Calculated properties

Task: estimate the rVV10 result for an isolated sheet of LaGeI in P$\bar{3}$m1 (2 layers) (remark: doubtful).
Answer: cleavage energy 0.27 J m⁻²

Q: What does optB86b-vdW give for a Ni$_{2}$AuCu(110) slab in P4mm (7.7 Å film)?
A: The magnetic moment per atom is 0.26 Bohr magnetons per atom.

Task: estimate the DFT-r2SCAN result for ZrReS$_{4}$ in C2/m.
Answer: density of states within about 0.4 eV of the Fermi energy 0.398 states/eV per atom

Q: What does DFT-PBEsol give for Rb$_{2}$TeBr$_{4}$I$_{2}$ in C2/m?
A: The mean atomic volume is 37.3 Å^3/atom.

Task: estimate the DFT-r2SCAN result for BaPtSn$_{3}$ in I4mm.
Answer: a-axis length 4.934 angstrom and unit cell dimension c 11.15 angstrom
As measured, BaPtSn3 (I4mm) has a = 4.85 Å (single crystal, single-crystal X-ray diffraction).

Q: What does r²SCAN+D3(BJ) give for a sheet of CdCl2 in R-3m (3 layers)?
A: The mean NN distance is 2.643 angstrom, the vertical distance between the top and bottom atoms is 14.65 angstrom and the mean interlayer distance is 5.878 angstrom.

Task: estimate the MACE-MPA-0 (machine-learned potential) result for ordered Rb$_{2}$Al$_{0.5}$In$_{2.5}$ in I4mm.
Answer: Debye characteristic temperature from elastic data 125.3 K

Task: estimate the rev-vdW-DF2 result for an ordered YP$_{0.8}$Sb$_{0.2}$(11$\bar{2}$0) slab in R$\bar{3}$m (4.0 Å film) (remark: doubtful: it includes the strain energy of another functional's geometry).
Answer: specific surface energy 1.32 J m⁻²